{"compound": "AuBi", "space_group": "No. 63", "method": "PBEsol", "calculated VBM–CBM gap [eV]": 0.00}
{"compound": "α-PbO2-type TiO2", "system": "(001) biaxial strain, ε = -0.5%", "lab value": "unstrained TiO2 (P42/mnm): volume = 10.39 Å³/atom (diffraction)", "method": "MACE-MPA-0 (machine-learned potential)", "volume [A^3/atom]": 10.5}
{"compound": "W2GeC", "space_group": "P63/mmc", "system": "on the lattice of Nb2GeC", "method": "r2SCAN", "min. optical phonon freq. at Γ (imag. as negative) [cm⁻¹]": 43.32}
{"compound": "Mg2InHf3Ir6", "space_group": "No. 71", "method": "PBEsol", "min. optical phonon freq. at Γ (imag. as negative) [cm⁻¹]": 87.78}
{"compound": "ZrPdSi2", "space_group": "No. 166", "method": "PET-OMat-S (machine-learned potential)", "min. optical phonon freq. at Γ (imag. as negative) [cm⁻¹]": 142.2}
{"compound": "MgAgGaTe3", "space_group": "Cm", "method": "PBEsol", "remark": "doubtful: the gap is so narrow that the bands may be inverted", "harmonic mean of the directional hole effective masses [m₀]": 0.552}
{"compound": "Rb2TiF4Cl2", "space_group": "No. 12", "method": "LDA", "enthalpy of formation [eV per atom]": -2.98}
{"compound": "MgFePt2", "space_group": "No. 123", "method": "SevenNet-l3i5 (machine-learned potential)", "remark": "doubtful: it relaxed to a cell whose proportions differ from the given one's by over 8%", "enthalpy of formation [eV per atom]": -0.42}
{"compound": "K2AgSbO4", "space_group": "I-4", "method": "PBEsol+D3", "me* [m₀]": 0.38}
{"compound": "In2Ga3As3Bi2", "space_group": "R3m", "method": "PET-OMat-S (machine-learned potential)", "C44 [GPa]": 19.23, "Voigt-Reuss-Hill Poisson ratio ν_VRH": 0.297, "aggregate compressional wave velocity VP [km/s]": 3.356, "transverse elastic wave velocity in the polycrystal [km/s]": 1.803, "elastic Debye temperature θD [K]": 192.9}
{"compound": "CoCuAl5", "space_group": "No. 8", "method": "r2SCAN", "intrinsic resistivity at 300 K [μΩ cm]": 18.6}
{"compound": "Sn2Si3C4Ge", "space_group": "No. 156", "system": "-0.5% [11-20] uniaxial strain", "method": "r2SCAN", "calculated VBM–CBM gap [eV]": 0.00}
{"compound": "MgZn2Se2Te", "space_group": "Imm2", "method": "PET-OMat-S (machine-learned potential)", "min. optical phonon freq. at Γ (imag. as negative) [cm⁻¹]": 54.33}
{"compound": "B2NP", "space_group": "No. 115", "system": "(001) biaxial strain, ε = +1.6%", "method": "PET-OMat-S (machine-learned potential)", "volume [A^3/atom]": 9.0}
{"compound": "hcp Au", "space_group": "P63/mmc", "method": "HISS", "min. optical phonon freq. at Γ (imag. as negative) [cm⁻¹]": 49.93}
{"compound": "LiHfPdAl", "space_group": "No. 216", "method": "vdW-DF-cx", "me* [m₀]": 0.90}
{"compound": "CaAu2", "space_group": "Imma", "method": "PBEsol", "enthalpy of formation [eV per atom]": -0.68}
{"compound": "Lu3TaN4", "space_group": "Cmmm", "method": "PET-OMAD-S (machine-learned potential)", "bulk modulus [GPa]": 223}
{"compound": "B2S3", "space_group": "No. 36", "system": "+1% [100] uniaxial strain", "lab value": "unstrained B2S3 (P21/c): volume = 20.04 Å³/atom (diffraction)", "method": "PBEsol", "volume [A^3/atom]": 14.0}
{"compound": "Zr2InC", "space_group": "No. 166", "method": "r²SCAN+rVV10", "DOS near EF (about ±0.2 eV) [states/eV per atom]": 0.259, "Fermi velocity averaged over the Fermi surface [10⁵ m/s]": 5.940}
{"compound": "LuNi4Ge", "space_group": "No. 216", "method": "HSE12s", "calculated VBM–CBM gap [eV]": 0.00}
{"compound": "Be2Hg2STe3", "space_group": "No. 25", "method": "MS-PBEl", "calculated direct gap Eg,dir [eV]": 0.361}
{"compound": "Hf2In2N", "space_group": "R-3m", "method": "PBEsol", "remark": "without LO-TO splitting", "highest Γ-point phonon frequency [cm⁻¹]": 538}
{"compound": "TiCl3", "space_group": "No. 148", "system": "P = 3 GPa", "method": "PBEsol+SOC", "magnetization M [μB/atom]": 0.25}